Calculations on Ga$_3$AlP$_2$As$_2$ (space group Fmm2) with GGA-PBEsol yield a calculated band gap E$_g$ of 1.13 eV.

With HSE03, we obtain for a 2D form of Zr$_2$NbSe$_6$ (space group C2/m) (number of layers: 1) a calculated band gap E$_g$ of 0.00 eV.

When bulk SrTa2O6 (Pnma) is measured, the band gap is 4.4 eV (powder, diffuse-reflection absorption spectroscopy). Calculations on the (11-20) surface of strontium metatantalate (SrTa$_2$O$_6$) (space group P-31m) (10.6 Å thick film) with HSE yield a calculated band gap E$_g$ of 5.88 eV.

With HSE, we obtain for a film, in (100) orientation, of YMn2GeSi (about 8 Å thick, with Fe for the outermost Mn) a calculated band gap E$_g$ of 0.00 eV.

Calculations on the (1 1 0) surface of Ca$_2$PdAu (space group Fm-3m) (12.5 Å thick film) with GGA-PBEsol yield a calculated band gap E$_g$ of 0.00 eV.

With WC, we obtain for SiCO$_4$ (space group P1) a calculated band gap E$_g$ of 6.55 eV.

Calculations on HoSI (space group Pmmn) with rVV10+SOC yield a calculated band gap E$_g$ of 0.00 eV.

Calculations on the (0 1 0) surface of InBiS$_2$ (space group P2$_1$/m) (11.1 Å thick film) with GGA-PBEsol yield a calculated band gap E$_g$ of 0.31 eV.

Calculations on Bi$_2$Sb$_2$SeTe$_5$ (space group P2/m) with LDA yield a calculated band gap E$_g$ of 0.00 eV.

With HSE, we obtain for ScGa2AlO6 (space group C2/c) a calculated band gap E$_g$ of 5.01 eV.

With HSE, we obtain for Ca$_3$HfTi$_2$Ir$_3$Ga$_3$ (space group Imm2) a calculated band gap E$_g$ of 1.30 eV.

In the lab, bulk ScTc2 (P63/mmc) shows a band gap of 0 eV (a metal, no gap). With HSE, we obtain for the (10-10) surface of C14 Laves phase ScTc$_2$ (4.5 Å thick film) a calculated band gap E$_g$ of 0.00 eV.

With r²SCAN, we obtain for the (1 0 0) surface of CsGdTe$_4$ (space group P4/nbm) (6.8 Å thick film) a calculated band gap E$_g$ of 1.11 eV.

Calculations on the (100) surface of Zn3SSeTe (space group Imm2) (6.1 Å film) with GGA-PBEsol yield a calculated band gap E$_g$ of 1.47 eV.

With optPBE-vdW, we obtain for the (0001) surface of Mg$_4$Zn$_3$ (space group P6$_3$/m) (4.6 Å thick film) a calculated band gap E$_g$ of 0.00 eV.

With HSE, we obtain for a (110)-oriented film of Pd$_4$AuCu (t ≈ 12 Å, outermost Au atoms replaced with Ag) a calculated band gap E$_g$ of 0.00 eV.

Calculations on AgCuNiSn (space group P2$_1$/m) with vdW-DF2 yield a calculated band gap E$_g$ of 0.00 eV.

Calculations on the (0 0 1) surface of Y$_2$Pt$_2$In$_3$ (space group C2/m) (6.8 Å thick film) with HSE yield a calculated band gap E$_g$ of 0.00 eV.

With HSEsol, we obtain for a 2D form of MnAsS$_4$ (space group C2/m) (2L) a calculated band gap E$_g$ of 0.00 eV.

Calculations on MgCd$_2$Cl$_6$ (space group C2/m) with HSE06+D3 yield a calculated band gap E$_g$ of 5.22 eV.

Calculations on LiBiSe (space group P2$_1$/m) with HSE yield a calculated band gap E$_g$ of 0.00 eV.

As measured, bulk GaTe (monoclinic layered, C2/m) has a band gap of 1.66 eV (photoluminescence). Calculations on the (1 1 0) surface of NaCl-type gallium monotelluride (10.2 Å thick film) with HSE12s yield a calculated band gap E$_g$ of 0.00 eV.

Calculations on Sc$_2$In$_2$GaN$_5$ (space group C2/m) with AM05 yield a calculated band gap E$_g$ of 1.41 eV.

Calculations on a (101) film of Sr2YCu3O6 (about 11 Å thick (on the ordered crystal's own axes)) with HSE12 yield a calculated band gap E$_g$ of 0.00 eV.

With r2SCAN+rVV10, we obtain for ZnWS4 (space group C2/c) (remark: doubtful: the gap is so narrow that the bands may be crossed or inverted) a calculated band gap E$_g$ of 0.13 eV.

In experiments on bulk TeO2 (amorphous), the optical gap is 3.44 eV. Calculations on the (0 1 0) surface of tellurium(IV) oxide (TeO$_2$) (space group Fdd2) (10.6 Å thick film) with HSE yield a calculated band gap E$_g$ of 4.56 eV.

With WC, we obtain for Li$_2$SrAsH (space group Cmcm) a calculated band gap E$_g$ of 1.11 eV.

With HISS, we obtain for the (0 1 0) surface of strontium diiodide (SrI$_2$) (space group Pbca) (22.7 Å thick film) a calculated band gap E$_g$ of 4.97 eV.

Calculations on Si$_5$Ge$_3$SnC (space group Cm) with TM yield a calculated band gap E$_g$ of 0.00 eV.

With HSE, we obtain for SrNiGe2 (space group Cmmm) a calculated band gap E$_g$ of 0.00 eV.

Calculations on the (11-20) surface of MgSc$_2$O (space group R3m) (8.0 Å thick film) with v2-sregTM yield a calculated band gap E$_g$ of 0.00 eV.

Calculations on the (1 1 0) surface of Nb$_4$W$_3$Mo$_4$ (space group C2/m) (4.4 Å thick film) with r²SCAN yield a calculated band gap E$_g$ of 0.00 eV.